Calculated properties

## YSnGe (space group Cmcm)
DFT (r2SCAN) results
crystallographic density Dx: 6.49 g/cc
energy relative to competing phases: -12 meV/atom
cohesive energy of the solid: 4.42 eV/atom
electronic DOS g(EF): 0.39 per eV per atom

## BaGaSnH (space group P3m1)
hybrid DFT (HSE06) results
computed Eg^dir: 0.82 eV

## PtTiS4 (space group P-3m1)
r²SCAN+D4 results
crystallographic density Dx: 5.26 g/cc
energy relative to competing phases: 8 meV/atom

## KMgBi (space group P4/nmm)
r²SCAN+rVV10 results
computed Eg^dir: 0.98 eV
experiment: band gap = 0.02 eV (single crystal, 5.2 K, scanning tunnelling spectroscopy)

## Th3IrBe2Al3 (space group P-62m)
DFT (r2SCAN) results
crystallographic density Dx: 9.02 g/cc
cohesive energy of the solid: 5.30 eV/atom
electronic DOS g(EF): 0.663 per eV per atom

## NaLiAs2Se4 (space group Pc)
a fit to the RPA's screening (on r²SCAN's bands) results
range-separation parameter of the model dielectric function: 1.16 Å⁻¹

## Sb3AsO6 (space group P-1), window: 120 400
r²SCAN+rVV10 results
dominant Raman peak position (120–400 cm⁻¹ window): 361 cm⁻¹
Raman scattering efficiency of the strongest peak in the 120–400 cm⁻¹ range: 690.1 10⁻⁹ per cm and steradian
differential Raman cross-section per unit volume summed over all non-LO lines between 120 and 400 cm⁻¹: 1369.9 10⁻⁹ per cm and steradian
fraction of the full spectrum's integrated Raman intensity due to the strongest line from 120 to 400 cm⁻¹: 27 %
maximum phonon frequency ω_max at the Gamma point (no NAC): 807 cm⁻¹

## Cu2Sb (space group I4/mmm)
DFT (r2SCAN) results
volume: 16.1 Å3/atom
experiment: Cu2Sb (P4/nmm): volume = 16.28 Å³/atom (diffraction)

## Re4Tc (space group R-3m)
DFT (r2SCAN) results
formation energy per atom: 0.00 eV/atom

## NaPH2S4 (space group Fdd2)
QSGW results
minimum vertical gap Eg,dir in qsGW: 5.36 eV

## ScBC (space group P63/mmc)
r²SCAN+rVV10 results
computed VBM–CBM gap: 0.00 eV

## L12 Cu3Al (space group Pm-3m)
DFT-PBEsol results
volume: 12.0 Å3/atom

## BaMg7Hg2 (space group P4/mmm)
DFT-PBEsol results
volume: 24.0 Å3/atom

## Pt2CuZn (space group P4/mmm)
DFT-PBEsol results
electrical resistivity at 300 K: 5.0 micro-ohm cm

## CaZn2SiH2 (space group P-3m1)
DFT (r2SCAN) results
volume: 14.9 Å3/atom

## Na3(SeO4)F (space group P-43m)
DFT (r2SCAN) results
crystallographic density Dx: 3.07 g/cc
energy relative to competing phases: 38 meV/atom
cohesive energy of the solid: 3.78 eV/atom

## olivine Mg2SiO4, element: Si, hole: whole
DFT (r2SCAN) results
offset of the first spectral maximum above the first inflection: 0.5 eV

## NaMg2GeN2 (space group P21/m)
r²SCAN+rVV10 results
volume: 15.2 Å3/atom

## LaNiAsN (space group P4/nmm)
DFT (r2SCAN) results
line resistivity at 8 nm linewidth and 300 K (square cross-section, r2SCAN): 56.3 micro-ohm cm

## CsKSn2O3 (space group Cm)
DFT (r2SCAN) results
formation energy per atom: -1.54 eV/atom

## PtGeS3 (space group Pmma)
HSE06+D3 results
computed Eg^dir: 1.96 eV
crystallographic density Dx: 5.94 g/cc

## Sr3NbSb3O (space group Pnma)
r²SCAN+rVV10 results
formation energy per atom: -1.42 eV/atom

## SrCaTl14 (space group P4/mmm)
DFT (r2SCAN) results
computed VBM–CBM gap: 0.00 eV

## Th3Ru (space group Pnma)
DFT (r2SCAN) results
net spin moment: 0.00 μB/atom